tetragonal Rh₂PdZn₃ (P4/mmm), ε_biax = +1% in the (100) plane by vdW-DF2 => V/N 15.5 A^3/atom
trigonal YAlWO₆ (P312) by PET-MAD-S 1.6 (machine-learned potential) => V/N 11.7 A^3/atom
orthorhombic Cs₂PdClBr₃ (Amm2) by DFT (r2SCAN) => V/N 41.4 A^3/atom
monoclinic Pb₄STe₃ (C2/m), uniaxially strained by +1.5% along [010] by DFT (PBEsol) => V/N 31.4 A^3/atom
tetragonal B₂AsN (P-4m2), ε_biax = +1.5% in the (001) plane by DFT (PBEsol) => V/N 9.7 A^3/atom
orthorhombic Ag₂GeTe₂S (Cmc2₁) by hybrid DFT (HSE06) => V/N 28.2 A^3/atom
Rh2PtIn (P4/mmm) by DFT (PBEsol) => V/N 15.2 A^3/atom
3R-WS₂ (R3m) by rev-vdW-DF2 => V/N 18.0 A^3/atom; vs experiment: volume = 17.74 Å³/atom (diffraction)
rhombohedral In₂Al₃As₂Sb₃ (R3m) by LC-ωPBE => V/N 27.5 A^3/atom
hexagonal Ti₃Ir₂CoAl₃ (P-62m) by hybrid DFT (HSE06) => V/N 14.5 A^3/atom
triclinic FeN₄ (P-1), ε_biax = -1% in the (001) plane by PET-OMat-S (machine-learned potential) => V/N 7.3 A^3/atom
orthorhombic MgCd₂Zn₂Te₅ (Imm2) by DFT (LDA) => V/N 30.9 A^3/atom
IrGaO4 (I41md) by DFT (LDA) => V/N 10.1 A^3/atom
CaMg3Se4 (Cm) by hybrid DFT (HSE06) => V/N 28.5 A^3/atom
alpha-SrSi₂ by DFT (LDA) => V/N 22.1 A^3/atom; vs experiment: volume = 23.26 Å³/atom (diffraction)
tetragonal InGa₂Sb₃ (I-4m2), at 3 GPa by revTPSS => V/N 29.1 A^3/atom